Q: What does r²SCAN0 give for M'-YTaO4 in P2/c?
A: The theoretical band gap is 6.8 eV.
In the lab, it shows a band gap of 5.1 eV (powder, absorption edge and luminescence excitation).

Task: estimate the optB86b-vdW result for As substituting for Si in Zr5C3Si2 in C2/m (1 in 6).
Answer: DOS within ~0.4 eV of E_F 0.336 states/eV per atom

Task: estimate the DFT (PBEsol) result for orthorhombic TaReS₂Te₂ in Imm2, No. 44.
Answer: V/N 22 A^3/atom

Task: estimate the MACE-MPA-0 (machine-learned potential) result for orthorhombic Ga₅AsSb₄ in Imm2, No. 44.
Answer: V/N 29 A^3/atom

Task: estimate the r2SCAN meta-GGA result for the (0001) surface of h-BN-type MgO (8.5 Å film).
Answer: E_vac − E_CBM 1.9 eV
In experiments on MgO (Fm-3m), the electron affinity is 0.85 eV.

Task: estimate the DFT (PBEsol) result for a phosphorus-on-carbon substitution in trigonal Si₃CGe₂ in P3m1, No. 156 (under +2.25% of biaxial strain in the (0001) plane (on the ordered crystal's own axes), 1 in 4).
Answer: cell parameter a 3.724 angstrom, lattice constant c 9.035 angstrom, avg. dopant–NN distance 2.248 angstrom and change in average atomic volume 0.451 %

Q: What does DFT (PBE) give for an aluminum-on-cadmium substitution in rhombohedral CdGeN₂ in R3m, No. 160 (1 in 7)?
A: The cell parameter a is 3.354 angstrom, the lattice constant c is 16.94 angstrom, the mean distance between the dopant and its 4 nearest neighbours is 1.916 angstrom and the change in average atomic volume is -2.386 %.

Task: estimate the DFT (PBEsol) result for the (11-20) surface of rhombohedral GaAlAs₂ in R3m, No. 160 (6.0 Å film).
Answer: surface energy σ 0.8 J/m^2

Task: estimate the PBE+D3(BJ) result for WMo3Te8 in Pm.
Answer: cell parameter a 6.311 angstrom, lattice constant b 3.469 angstrom, lattice constant c 13.28 angstrom and β (conventional cell) 94.17 °

Q: What does MACE-MPA-0 (machine-learned potential) give for the (110) surface of ZnTe (13.1 Å film)?
A: The surface energy σ is 0.2 J/m^2.
Measurements on it find a surface energy of 0.56 J/m² ((110) face, fracture energy, fracture experiments).

Task: estimate the MACE-MPA-0 (machine-learned potential) result for orthorhombic Nb₂Al₅Ga in C222, No. 21.
Answer: bulk elastic modulus 160 GPa

Q: What does DFT (PBE) give for the (010) surface of orthorhombic ZrTiSi₂ in Pmn2₁, No. 31 (20.3 Å film)?
A: The electron work function is 2.6 eV.

Task: estimate the MACE-MPA-0 (machine-learned potential) result for rock salt SnS.
Answer: V/N 25 A^3/atom
Experimentally, it has a volume of 24.39 Å³/atom (diffraction).

Task: estimate the DFT (PBE) result for neutral zinc on the cadmium site in trigonal CdZn₃O₄ in P3m1, No. 156 (32-atom cell).
Answer: average outward breathing displacement of the defect's nearest neighbours -0.170 angstrom and largest displacement of a host atom 0.230 angstrom

Task: estimate the HSE06@PBE result for the (100) surface of tetragonal HfO₂ in P4₂/nmc, No. 137 (5.3 Å film).
Answer: E_vac − E_CBM 1.6 eV
Experiment gives HfO2 (phase not stated) an electron affinity of 2.7 eV.

Q: What does DFT (PBEsol) give for the (001) surface of monoclinic Pt₂GeSi in P2₁/c, No. 14 (11.0 Å film)?
A: The electron work function is 4.9 eV.

Task: estimate the HSE06 hybrid DFT result for the (11-20) surface of GaAl3Sb4 in R3m (10.9 Å film).
Answer: E_vac − E_CBM 4.1 eV

Task: estimate the MACE-MPA-0+D3(BJ) (machine-learned potential) result for orthorhombic Be₆ZnCdO₈ in Imm2, No. 44.
Answer: Hill-averaged shear modulus G_H 53.87 GPa, E_VRH 144.2 GPa, max. Γ phonon freq. (computed cell) 932.3 1/cm and Be₃ZnO₄–Be₃CdO₄ mixing energy (Amm2 endmembers as reference) 18.67 meV/atom

Q: What does PET-MAD-S 1.6 (machine-learned potential) give for monoclinic Y₂AlSnGe₂ in C2/m, No. 12 (remark: without LO-TO splitting)?
A: The highest Γ-point phonon frequency is 256 1/cm.

Q: What does DFT (PBE) give for the (11-20) surface of rhombohedral LuScSbBi in R3m, No. 160 (6.4 Å film)?
A: The average nearest-neighbor distance ⟨d_NN⟩ is 2.943 angstrom, the film thickness (nucleus to nucleus) is 4.769 angstrom and the shortest interatomic distance is 2.851 angstrom.

Q: What does SevenNet-l3i5 (machine-learned potential) give for the (100) surface of tetragonal Ta₂Mo₂CN in I-4m2, No. 119 (8.7 Å film)?
A: The surface energy σ is 2.0 J/m^2.

Q: What does WC give for the (111) surface of cubic Mg₃Sc in Pm-3m, No. 221 (10.3 Å film) (remark: doubtful: it includes the strain energy of another functional's geometry)?
A: The surface energy σ is 0.9 J/m^2.

Q: What does PW91 give for the (111) surface of cubic Fe in Fm-3m, No. 225 (17.7 Å film) (remark: doubtful: it includes the strain energy of another functional's geometry)?
A: The surface energy σ is 2.7 J/m^2.
In experiments on Fe (δ, Im-3m), the mean surface energy is 1.91 J/m² (at melting point, in argon, zero creep).

Q: What does HSE06 hybrid DFT give for a neutral Se vacancy in a sheet of Zr3S4Se2 (27-atom cell)?
A: The theoretical largest eigenvalue gap in the neighborhood of the Fermi level is 1.375 eV, the theoretical energy of the lowest unoccupied state relative to the highest occupied state is 0.392 eV and the maximum local spin moment is 0.200 μ_B.